Simulation summary

Task: estimate the r²SCAN+rVV10 result for B4 ZnO.
Answer: cell volume per atom 11.7 A^3/atom
As measured, ZnO (P63mc) has a volume of 11.80 Å³/atom (diffraction).

Q: What does PET-OMAD-S (machine-learned potential) give for Al2SbAs [P-3m1] (2 + 2 superlattice)?
A: The cell volume per atom is 20.4 A^3/atom.

Task: estimate the PBEsol result for TiFe2Ga [P4/mmm].
Answer: cell volume per atom 12.0 A^3/atom
In experiments on TiFe2Ga (Fm-3m), the volume is 12.54 Å³/atom (diffraction).

Q: What does HSE06 give for D022 NbAl3 [I4/mmm]?
A: The cell volume per atom is 15.7 A^3/atom.

Task: estimate the PET-OMat-S (machine-learned potential) result for PdPtNi6 [P-3m1] (2 + 2 superlattice).
Answer: cell volume per atom 12.1 A^3/atom

Task: estimate the MS-B86bl result for Ti [Im-3m].
Answer: cell volume per atom 17.3 A^3/atom
In the lab, it shows a volume of 17.68 Å³/atom (298 K, diffraction).

Q: What does HSE06 give for Hf3Ru2Ir [P4/mmm]?
A: The cell volume per atom is 17.0 A^3/atom.

Q: What does r²SCAN give for Hf2Ta2InGa [P2/m] (1 + 1 superlattice)?
A: The cell volume per atom is 19.3 A^3/atom.

Task: estimate the PET-OMat-S (machine-learned potential) result for α-PbO2-type TiO2.
Answer: cell volume per atom 10.5 A^3/atom
When TiO2 (P42/mnm) is measured, the volume is 10.39 Å³/atom (300 K, diffraction).

Task: estimate the MACE-MPA-0 (machine-learned potential) result for SrMg2InO [P4/mmm].
Answer: cell volume per atom 21.0 A^3/atom

Task: estimate the r²SCAN result for ScIr3B2 [P6/mmm].
Answer: cell volume per atom 13.0 A^3/atom

Q: What does PBEsol give for Zr3SiB [Cmcm]?
A: The cell volume per atom is 17.5 A^3/atom.

Q: What does PET-MAD-S 1.6 (machine-learned potential) give for ordered Al0.5Ga0.5N [P3m1] (1 + 1 superlattice)?
A: The cell volume per atom is 10.9 A^3/atom.

Task: estimate the PBEsol result for Mn2Co4AlGe [P4/mmm] (1 + 1 superlattice).
Answer: cell volume per atom 11.2 A^3/atom

Q: What does HSE06 give for ordered Zr0.5Ti0.5PtSi2 [C2/m] (2 + 2 superlattice)?
A: The cell volume per atom is 15.8 A^3/atom.

Task: estimate the r²SCAN+D3(BJ) result for HfI2Cl [Ama2].
Answer: cell volume per atom 35.0 A^3/atom